DFT results

Q: What does WC give for rhombohedral Zr₂MnZn₃ [#166]?
A: The magnetization M is 0.0 Bohr magnetons per atom.

Q: What does HSE06 give for CaMo2O4 [I41/amd] (+3.6% uniaxial strain along [100])?
A: The magnetization M is 0.0 Bohr magnetons per atom.

Task: estimate the PBEsol result for monoclinic Li₂CrOCl₅ [#8].
Answer: magnetization M 0.1 Bohr magnetons per atom

Q: What does LDA give for tetragonal CdCoS₂ [#115] (remark: not the ground state)?
A: The magnetization M is 0.7 Bohr magnetons per atom.

Task: estimate the PBEsol+SOC result for monoclinic Ba₂CuNiO₄ [#12] ((001) biaxial strain, ε = -2%).
Answer: magnetization M 0.1 Bohr magnetons per atom

Task: estimate the r²SCAN result for tetragonal VPd₂Pt [#123].
Answer: magnetization M 0.3 Bohr magnetons per atom

Task: estimate the r²SCAN result for InMnO3 [P63/mmc] (at 3 GPa).
Answer: magnetization M 0.8 Bohr magnetons per atom

Q: What does LDA give for hexagonal VSTe [#187]?
A: The magnetization M is 0.2 Bohr magnetons per atom.

Q: What does r²SCAN give for trigonal RuCoPbO₆ [#149] (pressurized to 2 GPa)?
A: The magnetization M is 0.1 Bohr magnetons per atom.

Q: What does LDA give for L12 MnNi₃?
A: The magnetization M is 1.1 Bohr magnetons per atom.
Measurements on MnNi3 (Pm-3m) find a saturation moment per atom of 1.02 μB (Cu3Au type (L1_2)).

Task: estimate the r²SCAN+rVV10 result for trigonal Fe₂Ga₂Ge [#164] (remark: not the ground state).
Answer: magnetization M 0.9 Bohr magnetons per atom

Q: What does PBEsol+SOC give for FeGe2 [I4/mcm] (-0.8% uniaxial strain along [001])?
A: The magnetization M is 0.4 Bohr magnetons per atom.

Q: What does TM give for tetragonal FeGa₂Te₄ [#111] (uniaxially strained by -3.6% along [001], zero transverse strain) (remark: not the ground state)?
A: The magnetization M is 0.6 Bohr magnetons per atom.

Task: estimate the PBEsol result for tetragonal Ni₃Pd [#139].
Answer: magnetization M 0.6 Bohr magnetons per atom
Measurements on Ni0.75Pd0.25 (alloy, Fm-3m) find a saturation moment per atom of 0.59 μB.

Q: What does r²SCAN give for trigonal Fe₂In₃ [#164]?
A: The magnetization M is 1.0 Bohr magnetons per atom.

Task: estimate the PBEsol+SOC result for tetragonal BaVNiAs₂ [#119] (in the BaVNiP₂ lattice).
Answer: magnetization M 0.2 Bohr magnetons per atom

Q: What does optB88-vdW give for orthorhombic ordered MnS₀.₅Te₀.₅ [#31] (pressurized to 1.5 GPa)?
A: The magnetization M is 2.4 Bohr magnetons per atom.

Q: What does PBEsol give for trigonal Sc₂MnNi₂Sn [#164]?
A: The magnetization M is 0.5 Bohr magnetons per atom.

Q: What does PBEsol give for tetragonal Pt₂CoAl [#123]?
A: The magnetization M is 0.4 Bohr magnetons per atom.

Q: What does PBEsol give for CoMn3Ni4 [P4/mmm] (+2.4% uniaxial strain along [110], other dimensions held) (remark: not the ground state)?
A: The magnetization M is 1.0 Bohr magnetons per atom.

Task: estimate the PBEsol+SOC result for rhombohedral CsOsF₆ [#166] (+3.6% shear, axes [1-100] and [11-20]).
Answer: magnetization M 0.4 Bohr magnetons per atom

Task: estimate the r²SCAN result for cubic FeCo₂Pb [#225].
Answer: magnetization M 1.5 Bohr magnetons per atom

Task: estimate the PBEsol result for rhombohedral MnCaSe₂ [#166] (remark: not the ground state).
Answer: magnetization M 1.2 Bohr magnetons per atom

Task: estimate the PBEsol+SOC result for monoclinic Fe₂Pt₃Co [#12].
Answer: magnetization M 1.5 Bohr magnetons per atom